Simulation summary

When AgGaSe4Zn2 [No. 121] is calculated with AMSET without the carriers' screening of phonons (r²SCAN's bands fitted to HSE06's, with spin-orbit coupling), the mobility of holes at 600 K by AMSET is 13 cm²/(V s), the peak power factor with holes at 600 K by AMSET is 11.0 μW/(cm K²), the Seebeck coefficient with 10¹⁹ holes per cm³ at 600 K by AMSET is 424 μV/K, the peak figure of merit with holes at 600 K for an assumed lattice is 0.47, the mobility of holes at 600 K by AMSET along the second-best axis is 13 cm²/(V s) and the rate at which polar phonons scatter holes in the pure crystal at 600 K is 146.3 per ps. When the (20-21) surface of AgAlO2 [P63/mmc] is calculated with r2SCAN (remark: may be polar), the surface energy is 1.27 J/m². We ran r2SCAN on Na5GaGe2 [Ibam] and found that its magnetic moment is 0.00 μB per atom. We ran HSE06 on Ba2O5Sc2 [No. 46] (temperature: 300) and found that its lattice thermal conductivity along c at 300 K by the Boltzmann equation in HSE06 is 3.37 W/(m K). We ran r²SCAN+rVV10 on Ca2P2Zn [No. 36] and found that its calculated band gap is 1.27 eV. When Y2Ge5 [Pmmn] (wavelength: 633, thickness: 10) is calculated with r²SCAN, for the best-conducting or the mean polarisation (remark: above a zero of ε1 at 3.15 eV that is too damped to count), the energy of the lowest plasmon for the best-conducting or the mean polarisation is 16.31 eV. When Co8CuZr3 [No. 160] (gap: HSE06) is calculated with an index that was given by hand (remark: with an index that was given by hand), the mask's difference in best focus between two pitches is 8.9 nm, the thickness for an optical density of 3 at 193 nm is 50 nm, the contrast of the mask's dense lines is 93.4 %, the film's refractive index n at 193 nm is 1.49 and the film's extinction coefficient k at 193 nm is 2.18. We ran r2SCAN on Cu2Ga2SeTe3 [No. 5] and found that its lattice thermal conductivity in its best direction at 300 K by the Boltzmann equation in r2SCAN is 9.39 W/(m K). We ran HSE06 on As3Ge2Mg2P [No. 5] and found that its calculated least direct gap is 1.83 eV. Experiment gives Li2SiO3 (Cmc21) a formation enthalpy of -1648.1 kJ/mol (298 K). When lithium metasilicate [No. 36] is calculated with r2SCAN, the formation energy is -2.73 eV per atom. We ran HSE06 on AgGeInSe4 [No. 82] and found that its volume is 26.9 Å³ per atom. We ran r2SCAN on GdLa2Si2 [No. 127] and found that its largest atomic moment is 7.34 μB, its magnetisation is 0.00 T, its size of the spin polarisation at Fermi level is 0.00 % and its lead of parallel spins over the best other order is -26 meV per magnetic atom. We ran r²SCAN+DMFT at 600 K with a fixed double counting, paramagnetic, from the conductivity under 0.5 eV on FeB-type manganese monoboride and found that its plasma energy of the conductivity under 0.5 eV by DMFT is 4.53 eV. We ran an independent-particle absorption spectrum (r²SCAN+U) on double perovskite strontium copper tellurate and found that its limiting solar efficiency of a film 100 nm thick is 10.6 %. We ran r²SCAN+rVV10 on the (0001) surface of Bi2In2Te5 [P-3m1] and found that its surface energy is 0.17 J/m². When DyScS3 [Pnma] is calculated with r2SCAN, the density is 4.76 g/cm³ and the energy above competing phases is 2 meV/atom. When B2 CdSc is calculated with r2SCAN, the formation energy is -0.33 eV per atom. We ran r2SCAN on the (210) surface of Pr2Pt2In [P4/mbm] and found that its surface energy is 1.13 J/m². Experiment gives Ba2Cu2S5Th (C2/m) a band gap of 1.86 eV (single crystal, single-crystal optical measurement). We ran an optimally tuned hybrid with spin-orbit coupling on Ba2Cu2S5Th [No. 12] and found that its calculated band gap is 2.19 eV. We ran r2SCAN on Y3S4 [R3m] and found that its least plasma energy over polarisations is 0.17 eV, its ratio of the second-greatest to the greatest of the three principal plasma energies is 1, its share of sunlight that a flat surface absorbs is 71 %, its plasmonic quality −ε1/ε2 at 1550 nm is 1.15, its reflectance at 1550 nm is 68 % and its contrast of the reflectance between polarisations at 1550 nm is 55 points. When the (111) BIr6Sc2 surface [No. 225] is calculated with PBEsol, the work function is 5.21 eV. We ran the Boltzmann equation for a metal (on r²SCAN's electron-phonon coupling, with PBEsol's spin-orbit correction) on Ir5La8Ni [No. 82] and found that its mean free path of electrons at 300 K in r2SCAN, with any correction for spin-orbit coupling is 3.4 nm, its phonon-limited resistivity at 300 K in r2SCAN, with any correction for spin-orbit coupling is 101.68 μΩ cm, its resistivity at 300 K of a square wire 8 nm wide in r2SCAN, with any correction for spin-orbit coupling is 134.0 μΩ cm, its Drude lifetime of the electrons at 300 K in r2SCAN, with any correction for spin-orbit coupling is 8.1 fs, its ratio of the highest to the lowest resistivity by direction is 1.10 and its phonon-limited resistivity at 300 K along the best direction is 98.67 μΩ cm. When AsGe2IrNa [No. 107] is calculated with r2SCAN, the formation energy is -0.26 eV per atom. When C3Nb2Ti [No. 12] is calculated with r²SCAN, with independent particles, the film's extinction coefficient k at 365 nm is 2.52 and the film's refractive index n at 365 nm is 3.76.